DFT results

trigonal SrCaNI (P3̄m1) / r2SCAN meta-GGA / electron effective mass 0.70 m_e
rhombohedral LaAlO₃, +1.5% shear strain between [1-100] and [11-20] / GW (G0W0@HSE06) / calculated band gap 5.4 eV [experiment: unstrained LaAlO3 (R-3c): band gap 5.6 eV (single crystal, optical measurement)]
VRu2Si (P4/mmm) / WC (remark: doubtful: it includes the strain energy of another functional's geometry) / formation energy -0.5 eV/atom
FrRb2Ag3Sb2 (R-3m) / DFT (PBEsol) (remark: without LO-TO splitting) / highest zone-center phonon 203 cm-1
AlGa2AsO7 (Cm) / r2SCAN meta-GGA / hole mass (harmonic mean over directions) 4.320 m_e
monoclinic ordered Sb₂STe₀.₅Se₁.₅ (Pm) / rVV10 / volume 28 Å³/atom
orthorhombic ordered Ta₀.₅Nb₀.₅SbO₅ (Amm2) / r2SCAN meta-GGA (remark: without LO-TO splitting) / highest zone-center phonon 981 cm-1
tetragonal TlInSeCl₆ (I4̄), -1.6% uniaxial strain along [001] / r2SCAN meta-GGA / volume 27 Å³/atom
rhombohedral Ag₃NbS₃Se (R3m) / DFT (PBEsol) / long-wavelength refractive index (mean over directions) 2.357
orthorhombic ordered Co₂Ga₀.₅Al₀.₅Sn (Pmmm) / HSE12s / calculated band gap 0.0 eV
tetragonal BaO₂ (I4/mmm), -3% uniaxial strain along [100] / DFT (PBEsol) / lowest optical phonon at the zone centre (negative if imaginary) 167.6 cm⁻¹
NaCdIrH6 (F-43m), at 5 GPa / HSE06 hybrid DFT / volume 9 Å³/atom
Na2CdSnSTe3 (Cm) / DFT (PBEsol) / bulk modulus 21 GPa
orthorhombic Cs₂AgTaSe₄ (cesium silver tantalum selenide) (Fddd), +2% uniaxial strain along [010], other dimensions held / HSE06 hybrid DFT / calculated smallest direct gap 3.091 eV
monoclinic PdV₂O₆ (palladium vanadium oxide) (C2/m) / HSE06 hybrid DFT / calculated band gap 2.7 eV
Cd2Zn3Se2Te3 (R3m) / PET-MAD-S 1.6 (machine-learned potential) / formation energy -0.7 eV/atom
Ba2ScRuO6 (Fm-3m) / WC (remark: not the ground state) / density of states within about 0.2 eV of the Fermi level 0.304 states/eV per atom / spin polarisation near the Fermi level 41.59 % / largest spin moment on one atom 1.589 μB [experiment: ordered moment 2.04 μB (for Ru, 3 K, neutron powder diffraction)]
WC-type MoC / r2SCAN meta-GGA / lattice constant a 2.911 Å / lattice constant c 2.818 Å / density 8.669 g/cm³ / mean distance to the nearest neighbour 2.193 Å / shortest distance from C to its first shell of neighbours 2.193 Å / longest distance from C to its first shell of neighbours 2.193 Å [experiment: a = 2.898, c = 2.809 Å (γ, x-ray diffraction), density 8.7 g/cm³ (γ, hexagonal)]
hexagonal Zn₃S₂Te (P6₃mc) / r2SCAN meta-GGA / volume 22 Å³/atom
Ta2V5 (I4/mmm) / DFT (PBEsol) / formation energy 0.0 eV/atom
hexagonal W₃Se₂Te₄ (P6̄m2) / HISS / calculated band gap 0.6 eV
monoclinic Ag₂MgGeSeTe₃ (Cm) / PET-MAD-S 1.6 (machine-learned potential) / shear modulus (Hill average) 14.15 GPa / Young's modulus (Hill average) 38.32 GPa / Poisson's ratio (Hill average) 0.354 / longitudinal speed of sound in a polycrystal 3.440 km/s / transverse speed of sound in a polycrystal 1.633 km/s / elastic Debye temperature 175.4 K
cubic ordered BaZr₀.₅Ti₀.₅O₃ (Fm3̄m), -0.75% uniaxial strain along [111] / r2SCAN meta-GGA / volume 14 Å³/atom
SrScIn (P4/nmm) / r2SCAN meta-GGA / formation energy -0.4 eV/atom
tetragonal intermetallic Y₃Ag (P4/mmm) / HSE06 hybrid DFT / volume 29 Å³/atom
trigonal intermetallic Co₂AgAl (P3m1), -1% uniaxial strain along [1-100] / EAM (force field) / volume 14 Å³/atom
NiInSn (Ima2) / r²SCAN+rVV10 / density of states within about 0.4 eV of the Fermi level 0.406 states/eV per atom
monoclinic MgPbS₂ (magnesium lead sulfide) (C2/m) / r2SCAN meta-GGA / hole mass (harmonic mean over directions) 0.695 m_e
cubic CaSiO3 perovskite (Pm-3m) / B1WC / volume 9 Å³/atom [experiment: CaSiO3 (P-1): volume 12.56 Å³/atom (diffraction)]
cubic Sc₅AuS₈ (scandium gold sulfide) (F4̄3m) / r²SCAN+SOC / formation energy -1.9 eV/atom
trigonal CdSnTeO₆ (P312) / HSE06 hybrid DFT / calculated smallest direct gap 3.760 eV
tetragonal intermetallic TaRu₅Al₄ (P4/mmm) / AM05 / volume 14 Å³/atom